Calculated properties

| Compound | Symmetry | System | measured | Functional | Result |
|---|---|---|---|---|---|
| ordered Zr<sub>0.5</sub>Ti<sub>0.5</sub>SSe | Pm | - | - | PBE+D3(BJ) | lattice parameter a 5.782 Å; b 3.556 Å; c-axis lattice parameter 6.160 Å; crystal density 4.736 g/cm^3; average distance from each atom to its closest neighbor 2.494 Å; angle between the a and c axes of the conventional cell 90.11 degrees |
| AgGa2 | P4/mmm | - | - | PBE | lattice parameter a 3.019 Å; c-axis lattice parameter 6.214 Å |
| ZnSiS<sub>3</sub> | - | freestanding sheet | - | PBEsol | lattice parameter a 3.441 Å; average distance from each atom to its closest neighbor 2.300 Å; height difference Δz between the highest and lowest atoms 5.951 Å; mean separation ⟨d⟩ between silicon and its 6 closest neighbors 2.362 Å |
| Ga<sub>5</sub>AlP<sub>3</sub>As<sub>3</sub> | Pm | As-site Si (site 2 of 3), 1 of 6 replaced | - | r2SCAN | lattice parameter a 6.821 Å; b 3.918 Å; c-axis lattice parameter 9.644 Å; mean dopant–neighbour distance over the 4 closest atoms 2.397 Å; relative change in volume per atom -0.105 % |
| Sb2Se2Te | R3m | Br substituting for Te, under +2% of biaxial strain in the (0001) plane, 1 in 7 | - | PBE+D3(BJ) | lattice parameter a 4.189 Å; c-axis lattice parameter 27.99 Å; mean dopant–neighbour distance over the 3 closest atoms 3.043 Å; relative change in volume per atom -0.065 % |
| KBiF6 | P42/mcm | Sb substituting for Bi, 1 in 4 | - | PBEsol | lattice parameter a 5.365 Å; c-axis lattice parameter 9.803 Å; mean dopant–neighbour distance over the 6 closest atoms 1.909 Å; relative change in volume per atom -1.178 % |
| SnGe<sub>2</sub> | P3m1 | Ge-site B (next to 4 Ge), 1 of 16 replaced | - | PBEsol | lattice parameter a 4.155 Å; c-axis lattice parameter 10.28 Å; mean dopant–neighbour distance over the 4 closest atoms 2.196 Å; relative change in volume per atom -4.028 % |
| SrPd<sub>5</sub> | P6/mmm | Sr-site La, 1 of 6 replaced | - | r2SCAN | lattice parameter a 5.406 Å; c-axis lattice parameter 4.411 Å; mean dopant–neighbour distance over the 18 closest atoms 3.340 Å; relative change in volume per atom -0.129 % |
| Ti2HfCN2 | Immm | - | - | PBE | lattice parameter a 3.097 Å; b 4.436 Å; c-axis lattice parameter 9.265 Å; crystal density 8.201 g/cm^3; average distance from each atom to its closest neighbor 2.179 Å; minimum nearest-neighbour distance 2.164 Å |
| ordered Sn<sub>0.5</sub>Ge<sub>1.5</sub>SiN<sub>4</sub> | Pm | Si-site Al (site 1 of 2), 1 of 4 replaced | - | PBEsol | lattice parameter a 8.021 Å; b 3.093 Å; c-axis lattice parameter 8.137 Å; mean dopant–neighbour distance over the 4 closest atoms 1.860 Å; relative change in volume per atom 1.632 % |
| BeCd<sub>4</sub>Zn<sub>3</sub>Te<sub>8</sub> | Pm | - | - | LDA | lattice parameter a 7.533 Å; b 4.318 Å; c-axis lattice parameter 14.29 Å |
| In<sub>3</sub>Ga<sub>2</sub>AlSb<sub>6</sub> | P3m1 | In-site Sn (site 3 of 3), 1 of 9 replaced | - | r2SCAN | lattice parameter a 4.516 Å; c-axis lattice parameter 22.03 Å; mean dopant–neighbour distance over the 4 closest atoms 2.843 Å; relative change in volume per atom 0.732 % |
| Bi3SbTe6 | Cm | Pb substituting for Bi (site 1 of 3), 1 in 9 | - | PBE+D3(BJ) | lattice parameter a 7.466 Å; b 4.371 Å; c-axis lattice parameter 20.36 Å; mean dopant–neighbour distance over the 6 closest atoms 3.198 Å; relative change in volume per atom -0.353 % |
| MoSeTe | P-6m2 | Se-site Bi, 1 of 8 replaced | - | rev-vdW-DF2 | lattice parameter a 3.449 Å; c-axis lattice parameter 13.37 Å; mean dopant–neighbour distance over the 3 closest atoms 2.837 Å; relative change in volume per atom 0.704 % |
| thorium triselenide | P2<sub>1</sub>/m | - | density 6.77 g/cm³ (ZrSe3 type, X-ray density from lattice parameters, X-ray diffraction) | r2SCAN+D3(BJ) | lattice parameter a 5.751 Å; b 4.239 Å; c-axis lattice parameter 9.628 Å; crystal density 6.690 g/cm^3; average distance from each atom to its closest neighbor 2.670 Å; angle between the a and c axes of the conventional cell 97.25 degrees |
| copper gallium telluride | R3m | Te-site P (next to 1 Cu and 3 Ga), doped with 25% phosphorus | - | PBEsol | lattice parameter a 4.054 Å; c-axis lattice parameter 20.57 Å; mean dopant–neighbour distance over the 4 closest atoms 2.381 Å; relative change in volume per atom -9.316 % |
| diplatinum silicide | P-62m | - | a = 6.44, c = 3.573 Å (Fe2P type), density 16.271 g/cm³ (β, Fe2P type, X-ray density) | PBEsol | lattice parameter a 6.482 Å; c-axis lattice parameter 3.541 Å; crystal density 16.17 g/cm^3; average distance from each atom to its closest neighbor 2.417 Å; minimum nearest-neighbour distance 2.368 Å |
| orthorhombic PtSi | Pnma | - | a = 5.577 Å (diffraction, on the paper's own axes), density 12.394 g/cm³ (MnP type, X-ray density) | PBEsol | lattice parameter a 5.581 Å; b 3.607 Å; c-axis lattice parameter 5.942 Å; crystal density 12.40 g/cm^3; average distance from each atom to its closest neighbor 2.426 Å; minimum nearest-neighbour distance 2.426 Å |
| GeSi<sub>3</sub>C<sub>3</sub>Sn | P3m1 | Ge-site Al, 1 of 4 replaced | - | r2SCAN | lattice parameter a 3.350 Å; c-axis lattice parameter 11.55 Å; mean dopant–neighbour distance over the 4 closest atoms 2.317 Å; relative change in volume per atom -0.344 % |
| ordered Ga<sub>0.2</sub>Al<sub>0.8</sub>P | I-4 | P-site Se (next to 4 Al), doped with 6.67% selenium | - | PBE | lattice parameter a 8.699 Å; c-axis lattice parameter 5.537 Å; mean dopant–neighbour distance over the 4 closest atoms 2.541 Å; relative change in volume per atom 0.410 % |
| ordered YSc<sub>0.5</sub>In<sub>0.5</sub>N<sub>2</sub> | C2/m | In-site Mg, 1 of 4 replaced | - | PBEsol | lattice parameter a 10.89 Å; b 3.338 Å; c-axis lattice parameter 5.802 Å; mean dopant–neighbour distance over the 6 closest atoms 2.354 Å; relative change in volume per atom -0.659 % |
| RuIrSi2 | P4/mmm | - | - | r2SCAN | lattice parameter a 2.988 Å; c-axis lattice parameter 5.730 Å |
| Ga<sub>5</sub>AlAs<sub>6</sub> | P3m1 | - | - | PBEsol | lattice parameter a 4.024 Å; c-axis lattice parameter 19.69 Å |
| PbSrHfTiO6 | Pmm2 | Zr substituting for Hf, 1 in 4 | - | PBEsol | lattice parameter a 5.617 Å; b 5.640 Å; c-axis lattice parameter 4.165 Å; mean dopant–neighbour distance over the 6 closest atoms 2.078 Å; relative change in volume per atom 0.301 % |
| YInAlN<sub>3</sub> | Imm2 | - | - | PBE | lattice parameter a 3.213 Å; b 4.725 Å; c-axis lattice parameter 9.648 Å; crystal density 6.183 g/cm^3; average distance from each atom to its closest neighbor 2.192 Å; mean separation ⟨d⟩ between yttrium and its 6 closest neighbors 2.366 Å |
| Ca<sub>2</sub>AgGa | Amm2 | - | - | PBEsol | lattice parameter a 4.539 Å; b 4.072 Å; c-axis lattice parameter 11.13 Å; crystal density 4.162 g/cm^3; average distance from each atom to its closest neighbor 2.896 Å; minimum nearest-neighbour distance 2.691 Å |
| LiHg<sub>3</sub> | P6<sub>3</sub>/mmc | - | a = 6.24, c = 4.794 Å (hexagonal) | LDA | lattice parameter a 6.177 Å; c-axis lattice parameter 4.664 Å; crystal density 13.12 g/cm^3; average distance from each atom to its closest neighbor 2.906 Å; minimum nearest-neighbour distance 2.906 Å |
| In4AlAs5 | R3m | - | - | PBEsol | lattice parameter a 4.249 Å; c-axis lattice parameter 52.04 Å |
| InGa2N3 | P3m1 | As substituting for N (next to 1 Ga and 3 In), 1 in 12 | - | LDA | lattice parameter a 3.313 Å; c-axis lattice parameter 8.289 Å; mean dopant–neighbour distance over the 4 closest atoms 2.343 Å; relative change in volume per atom 5.994 % |
| LiCaIrH<sub>6</sub> | F-43m | Li-site Na, 1 of 4 replaced | - | PBE | lattice parameter a 7.078 Å; mean dopant–neighbour distance over the 12 closest atoms 2.558 Å; relative change in volume per atom 2.140 % |
| ordered Hf<sub>0.5</sub>Zr<sub>0.25</sub>Ti<sub>0.25</sub>N | Pmmm | N-site C (next to 4 Hf and 2 Ti), 1 of 16 replaced | - | PBEsol | lattice parameter a 3.149 Å; b 4.457 Å; c-axis lattice parameter 6.299 Å; mean dopant–neighbour distance over the 6 closest atoms 2.188 Å; relative change in volume per atom 0.494 % |
| ordered MgSn<sub>0.5</sub>Si<sub>0.5</sub>N<sub>2</sub> | I-4 | - | - | PBE | lattice parameter a 4.738 Å; c-axis lattice parameter 8.889 Å; crystal density 4.184 g/cm^3; average distance from each atom to its closest neighbor 1.897 Å; minimum nearest-neighbour distance 1.775 Å |